DFT results

Compound, Symmetry, Case, Functional, Remark, Result, expt.
AgLiCdO2, C2/m, -, DFT-r2SCAN, -, density 6.692 g/cm³; mean distance to the nearest neighbour 2.024 Å; lattice constant a 11.41 Å; lattice constant b 3.371 Å; lattice constant c 6.692 Å; β of the conventional cell 91.95 °, -
MoCo2Al3, P4/mmm, -, DFT (LDA), -, density of states within about 0.2 eV of the Fermi level 0.724 states/eV per atom, -
SrBi2O4, C2/m, "+1.5% biaxial strain in (100), no Poisson relaxation", r²SCAN+D3(BJ), -, mean distance to the nearest neighbour 2.123 Å; shortest distance from Bi to its first shell of neighbours 2.009 Å; longest distance from Bi to its first shell of neighbours 2.299 Å, -
Be4SO3, P-43m, -, r²SCAN+D4, -, mean electron effective mass 0.46 m_e, -
Heusler ScCu2In, Fm-3m, +1% biaxial strain in the (001) plane, DFT-HSE06, -, calculated band gap 0.00 eV, -
CsRb2At3, P-3m1, -, DFT-PBEsol, without LO-TO splitting, highest zone-center phonon frequency 80 cm-1, -
YFI2, P63/mmc, -1.5% isotropic strain within the (11-20) plane, vdW-DF, -, lowest optical phonon at the zone centre (negative if imaginary) 11.64 cm⁻¹, -
SrAu2Zn, R-3m, -, HSE03+SOC, -, calculated band gap 0.00 eV, -
K2PbSe2O8, R-3m, -2.4% isotropic strain within the (11-20) plane, TPSSh, -, calculated smallest direct gap 5.250 eV, -
SiGe3, R3m, -3% isotropic strain within the (0001) plane, GFN1-xTB (tight binding), -, "energy relative to the unstrained cell 21.04 meV/atom; mean in-plane stress, positive in tension -4.840 GPa", -
ZnYAl4, P-3m1, -, HSE12s, -, density of states within about 0.4 eV of the Fermi level 0.409 states/eV per atom, -
BeMgCd2Te4, P-42m, -, DFT-r2SCAN, -, mean electronic relative permittivity 6.709; long-wavelength refractive index (mean over directions) 2.590; birefringence (extraordinary less ordinary index) 0.025, -
CuCd, Pnma, -, DFT (LDA), doubtful, density of states within about 0.2 eV of the Fermi level 0.284 states/eV per atom, -
bcc vanadium metal, -, initially R-3m, DFT (LDA), -, density of states within about 0.2 eV of the Fermi level 1.694 states/eV per atom; mean Fermi velocity 4.219 10⁵ m/s; shear modulus (Hill average) 25.40 GPa; Young's modulus (Hill average) 73.24 GPa; elastic constant C11 311.4 GPa; elastic constant C12 157.7 GPa, "shear modulus 46.4 GPa, Young's modulus 131 GPa (bcc, average modulus), C11 229 GPa (bcc), C12 119 GPa (single crystal, 300 K)"
In2Al2P3As, P-4m2, -, HSE12s, -, volume 23.5 Å³/atom, -
Si2Ge3C, Imm2, -, MS-PBEl, -, formation energy 0.31 eV/atom, -
CaLaZn4, Imm2, -, DFT-r2SCAN, without LO-TO splitting, highest zone-center phonon frequency 182 cm-1, -
TiMoSeTe3, P3m1, -, DFT (LDA), -, volume 23.0 Å³/atom, -
Sc4PAs3, Cmmm, +1.5% [010] uniaxial strain, DFT-PBEsol, -, "density of states within about 0.2 eV of the Fermi level 0.137 states/eV per atom; energy relative to the unstrained cell 2.735 meV/atom; uniaxial stress, positive in tension 2.909 GPa", -
Zn5AgSi, P4/mmm, -, DFT-r2SCAN, -, resistivity from phonons at 300 K (in the basal plane) 10.55 μΩ cm; resistivity from phonons at 300 K (along c) 13.04 μΩ cm; electron-phonon coupling constant λ 0.440; electrons' mean free path at 300 K 11.52 nm, -
BaSr2BPO3, P63mc, -, DFT-r2SCAN, -, mean electronic relative permittivity 4.471; long-wavelength refractive index (mean over directions) 2.115; birefringence (extraordinary less ordinary index) -0.085, -
Y3PBi2, P-3m1, -, MACE-MPA-0 (machine-learned potential), -, shear modulus (Hill average) 34.85 GPa; Young's modulus (Hill average) 87.68 GPa; elastic constant C11 99.65 GPa; elastic constant C12 30.76 GPa; elastic constant C13 46.92 GPa; elastic constant C33 95.69 GPa, -
Y2AgSi, Fm-3m, -, PET-OMAD-S (machine-learned potential), -, volume 21.8 Å³/atom, -
Ti6Co4CuAg, I4/mmm, -, DFT (LDA), -, net magnetic moment 0.00 μB/atom, -